1. Al2NP in Cm, -1% uniaxial strain along [100]: SCAN theoretical VBM–CBM gap 0.54 eV
2. fluorite-type PtAl2 in Fm-3m, +1.2% uniaxial strain along [111]: HSE06 theoretical VBM–CBM gap 0.00 eV; vs expt.: unstrained PtAl2 (Fm-3m): band gap = 0 eV (a metal, no gap)
3. Ta2AlC MAX phase in P63/mmc, -1% biaxial strain in the (11-20) plane: PET-MAD-S 1.6 (machine-learned potential) strain energy Es 2.524 meV/atom, avg. in-plane stress (+ = tension) -2.831 GPa
4. CuZn2Ga in Pmm2: PBEsol ν (Hill average) 0.387, polycrystalline longitudinal sound velocity 4.097 km s⁻¹, transverse acoustic velocity vT in polycrystalline form 1.762 km s⁻¹, elastic Debye temperature θD 247.9 K
5. ZrTiO4 in C2, +3% biaxial strain in the (001) plane: GW (G0W0@PBE) theoretical min. direct gap 5.111 eV; vs expt.: unstrained ZrTiO4 (alloy, Pbcn): band gap = 3.65 eV (diffuse reflectance at room temperature)
6. C15 NdIr2: HSE06 theoretical VBM–CBM gap 0.00 eV
7. CsCl-type CoSi in Pm-3m, +0.5% uniaxial strain along [001]: MS0 mean atomic volume 10.6 A^3/atom
8. AgCNTe in Pnnm: HSE06 mean atomic volume 27.7 A^3/atom
9. A15 V3Au in Pm-3n, +1.2% biaxial strain in the (001) plane: HSE06 (remark: doubtful: the average over energy may be far from the value at the Fermi level itself, and can even change the other way) density of states N(E) averaged over approximately EF ± 0.2 eV 0.768 states/eV per atom
10. WVO4 in Imm2: SCAN+rVV10 magnetization M 0.37 Bohr magnetons per atom
11. BaAl2Ga2 in I4/mmm, on the lattice of BaAl2Sn2: HSE06 (remark: doubtful: it relaxed to a cell whose proportions differ from the given one's by over 8%) density of states N(E) averaged over approximately EF ± 0.2 eV 0.488 states/eV per atom
12. Cu2HgSnSe2Te2 in Fmm2: PET-OMAD-S (machine-learned potential) lowest zone-centre optic mode frequency (negative when imaginary) 32.02 cm-1, lattice thermal conductivity (κxx + κyy + κzz)/3 at room temperature 1.638 W/(m K), isotopically pure lattice thermal conductivity κ_pure at room temperature, averaged over x, y and z 1.647 W/(m K)
13. Hg3PbS4 in P-43m: PBEsol formation energy per atom -0.19 eV/atom
14. PtCoO2 in R-3m, +2.4% biaxial strain in the (0001) plane, other dimensions held: vdW-DF-cx average electron speed at the Fermi level 5.425 10⁵ m/s, strain energy Es 17.82 meV/atom, avg. in-plane stress (+ = tension) 11.44 GPa
15. MnPbSeTe in P4mm: rVV10 (remark: not the ground state) theoretical density 6.584 g cm⁻³, mean NN distance 2.782 angstrom, unit-cell parameter a 4.237 angstrom, lattice constant c 6.587 angstrom, average Mn-site bond length (5 nearest neighbors) 2.937 angstrom
16. K2PbBr4 in C2/m: PBEsol (remark: without LO-TO splitting) highest optical phonon frequency at Γ 137 cm-1
17. 2H graphite (C): r²SCAN+rVV10 unit-cell parameter a 2.455 angstrom, lattice constant c 6.674 angstrom, theoretical density 2.290 g cm⁻³, mean NN distance 1.418 angstrom, d_min(C–first shell) 1.418 angstrom, longest C bond length in the first coordination shell 1.418 angstrom; vs expt.: a = 2.461, c = 6.703 Å (graphite), density = 2300 kg/m³ (graphite, 293 K)
18. YRh2Sn in I4/mmm: PET-OMAD-S (machine-learned potential) Voigt–Reuss–Hill shear modulus 54.30 GPa, VRH-averaged elastic modulus E 145.1 GPa, elastic stiffness coefficient c11 208.3 GPa, elastic stiffness coefficient c12 108.0 GPa, elastic stiffness coefficient c13 126.3 GPa, elastic stiffness coefficient c33 189.4 GPa
19. Li3HF2 in P-3m1: MS0 formation energy per atom -2.19 eV/atom
20. Cu4SnBi in F-43m: r2SCAN (remark: without LO-TO splitting) highest optical phonon frequency at Γ 229 cm-1
21. WPt5 in P-62m, +1% uniaxial strain along [1-100]: EAM (force field) (remark: without LO-TO splitting) highest optical phonon frequency at Γ 148 cm-1
22. TaNb2Mo3 in P4/mmm: r2SCAN density of states N(E) averaged over approximately EF ± 0.4 eV 0.720 states/eV per atom
23. Ti2ZnAl in P4/mmm: r²SCAN+SOC theoretical VBM–CBM gap 0.00 eV
24. CaNi3ZnAl in P2/m: r2SCAN density of states N(E) averaged over approximately EF ± 0.2 eV 0.537 states/eV per atom, free-carrier plasma energy averaged over all directions 4.554 eV, (ρλ)_avg over directions 11.90 10⁻¹⁶ Ω m²
25. Pt5In in P-62m: r2SCAN basal-plane resistivity due to electron-phonon scattering at room temperature 22.95 μΩ-cm, phonon-limited resistivity along the c axis at room temperature 33.76 μΩ-cm, electron-phonon coupling constant λ 0.541, mean free path of electrons at room temperature 4.947 nm
26. K2LuAlO4 in P2/m: r2SCAN theoretical density 5.384 g cm⁻³, mean NN distance 2.200 angstrom, unit-cell parameter a 5.472 angstrom, length of lattice vector b 3.182 angstrom, lattice constant c 6.365 angstrom, cell angle beta (conventional cell) 106.7 deg
27. Cu2HgSnSe3Te in Cm, -0.5% biaxial strain in the (010) plane: LDA mean atomic volume 25.2 A^3/atom
28. FeSi in Pm-3m, -2% biaxial strain in the (111) plane: HSE06 theoretical VBM–CBM gap 0.00 eV; vs expt.: unstrained FeSi (B20 (ε), P213): band gap = 0.05 eV
29. MgCd2S2Te in P3m1: PBEsol (remark: doubtful: the gap is so narrow that the bands may be inverted) hole conductivity effective mass (directional harmonic mean) 0.202 m_e
30. Bi4SSe5 in C2/m: PBEsol mean atomic volume 29.4 A^3/atom
31. Ag3C3N3TeS2 in Cm: DD-r²SCANH theoretical VBM–CBM gap 4.34 eV
32. CaZn2SeO6 in R3: r2SCAN average electron effective mass 0.36 m_e